DFT results

## ThVN3 (thorium vanadium nitride) in R3c
HSE06 results
calculated band gap: 2.01 eV

## CdTh5Te4 in P4/mmm
r2SCAN+rVV10 results
calculated band gap: 0.00 eV

## NiIn3O6 (nickel indium oxide) in P-1
r2SCAN+U results
calculated band gap: 0.00 eV

## CoCrF7 (cobalt chromium fluoride) in I-4
r2SCAN+U+rVV10 results
calculated band gap: 1.24 eV

## V6Si4O13F2 in P-1
HSE06 results
calculated band gap: 3.55 eV

## BrCs3FFeI4 in Pc
r2SCAN+U results
calculated band gap: 1.17 eV

## CuOsO3 (copper osmium oxide) in I4122
r2SCANh results
calculated band gap: 0.54 eV

## LiMnAs (lithium manganese arsenide) in P4/nmm
HSE06 results
calculated band gap: 0.00 eV

## Cd2SnSiP4 in I-4
GW (G0W0@HSE06) results
calculated band gap: 2.12 eV

## CoGaNbO6 (cobalt gallium niobium oxide) in P312
r2SCAN+U results
calculated band gap: 1.09 eV

## CuNbO3 (copper niobium oxide) in R3c
r2SCANh results
calculated band gap: 1.64 eV
measured: CuNbO3 (C2/m): optical gap 2.0 eV (at an unstated temperature)

## Na2RuTaO6 in P21/c
HSE06 results
calculated band gap: 1.45 eV

## BaCaPd2O5 (barium calcium palladium oxide) in Cmcm
r2SCAN results
calculated band gap: 0.00 eV

## hollandite Cr4KO8
r2SCAN results
calculated band gap: 0.00 eV

## ordered NiSb0.5P0.5 in P-3m1
r2SCAN+rVV10 results
calculated band gap: 0.00 eV

## GdZrO4 (gadolinium zirconium oxide) in C2/m
r2SCAN+rVV10 results
calculated band gap: 3.88 eV